Simulation summary

Calculations on BaCaSn2O6 [P4/mmm] with MACE-MPA-0 (machine-learned potential) yield a mean atomic volume of 14.0 Å³/atom.
Calculations on InGa2Al3N6 [P3m1] (under uniaxial strain of -1% in the [0001] direction) with DFT (PBEsol) yield a mean atomic volume of 11.5 Å³/atom.
Calculations on SiSn [Fm-3m] with DFT (PBE) yield a mean atomic volume of 23.1 Å³/atom.
Calculations on Li4MoCo3P4 [Amm2] with MACE-MPA-0 (machine-learned potential) yield a mean atomic volume of 14.1 Å³/atom.
With MACE-MPA-0 (machine-learned potential), we obtain for In4YSc3N8 [P3m1] a mean atomic volume of 15.7 Å³/atom.
With DFT (PBE), we obtain for SrPbSn2O6 [I-42m] (under uniaxial strain of -1% in the [110] direction) a mean atomic volume of 13.8 Å³/atom.
With DFT (PBE), we obtain for LuMnNi4In2 [R-3m] (ε_biax = +0.8% in the (0001) plane) a mean atomic volume of 15.4 Å³/atom.
Calculations on Tl2FBr [P4/mmm] with DFT (LDA) yield a mean atomic volume of 28.0 Å³/atom.
Calculations on BaCr2Fe2O7 [R32] with PBE+U yield a mean atomic volume of 19.9 Å³/atom.
Calculations on rocksalt ZrN with DFT (PBEsol) yield a mean atomic volume of 11.8 Å³/atom. When it is measured, the volume is 11.99 Å³/atom (diffraction).
With GFN1-xTB (tight binding), we obtain for SnGeSi4N8 [Pm] a mean atomic volume of 11.7 Å³/atom.
With PET-OMat-S (machine-learned potential), we obtain for PbBeSSe [Pmm2] a mean atomic volume of 24.8 Å³/atom.
With PET-OMAD-S (machine-learned potential), we obtain for IrPt2 [Immm] a mean atomic volume of 14.7 Å³/atom.
Calculations on PdNi6Cu2Sn3 [P-3m1] (at a pressure of 6 GPa) with DFT (r2SCAN) yield a mean atomic volume of 12.8 Å³/atom.
Calculations on MnFeNi2 [Pmmm] with MEAM (force field) (remark: not the ground state) yield a mean atomic volume of 11.6 Å³/atom.
Calculations on ScAlN2 [P-6m2] with PET-OMat-S (machine-learned potential) yield a mean atomic volume of 11.9 Å³/atom.
Calculations on Heusler Ru2FeSn (ε_biax = -2.4% in the (001) plane) with DFT (PBEsol) yield a mean atomic volume of 14.2 Å³/atom. When unstrained Ru2FeSn (Fm-3m) is measured, the volume is 14.91 Å³/atom (diffraction).
With DFT (r2SCAN), we obtain for TiMoCSi [R3m] a mean atomic volume of 13.1 Å³/atom.
With PET-OMAD-S (machine-learned potential), we obtain for GeSi5N8 [Pm] (ε_biax = -1% in the (010) plane) a mean atomic volume of 10.6 Å³/atom.
With PET-OMat-S (machine-learned potential), we obtain for LaYRu6Si4 [Pmmm] (ε_biax = -3% in the (010) plane) a mean atomic volume of 16.0 Å³/atom.
Calculations on TaNbO5 [P2_1/m] with DFT (PBEsol) yield a mean atomic volume of 13.8 Å³/atom.
With PBE+U, we obtain for RbTlCrF6 [Imma] a mean atomic volume of 17.6 Å³/atom.
With GFN1-xTB (tight binding), we obtain for Ga6N5P [P3m1] a mean atomic volume of 14.7 Å³/atom.
With DFT (PBEsol), we obtain for CsRbPb2F6 [P4/mmm] a mean atomic volume of 21.9 Å³/atom.
With DFT (PBEsol), we obtain for BaSrZr2O6 [Fm-3m] a mean atomic volume of 14.3 Å³/atom.
With PET-OMat-S (machine-learned potential), we obtain for TaNbN2 [Pmma] (-1% uniaxial strain along [010]) a mean atomic volume of 10.8 Å³/atom.
Calculations on Li3Te4TaO12 [P1] with SevenNet-0 (machine-learned potential) yield a mean atomic volume of 14.8 Å³/atom.
Calculations on CdZnS2 [Ima2] with DFT (r2SCAN) yield a mean atomic volume of 22.4 Å³/atom.
Calculations on L12 MgAg3 [Pm-3m] (ε_biax = +1.5% in the (001) plane) with optB88-vdW yield a mean atomic volume of 18.0 Å³/atom. In the lab, unstrained MgAg3 (Pm-3m) shows a volume of 17.34 Å³/atom (diffraction).
With DFT (PBEsol), we obtain for orthorhombic NiGe a mean atomic volume of 13.1 Å³/atom. In experiments on NiGe (Pnma), the volume is 13.40 Å³/atom (diffraction).
With DFT (PBE), we obtain for RbPbI2Br [P4/mmm] (at a pressure of 1 GPa) a mean atomic volume of 46.3 Å³/atom.
With DFT (PBE), we obtain for Ca2Mg4AsBi3 [Cm] (under uniaxial strain of -2.4% in the [001] direction) a mean atomic volume of 28.6 Å³/atom.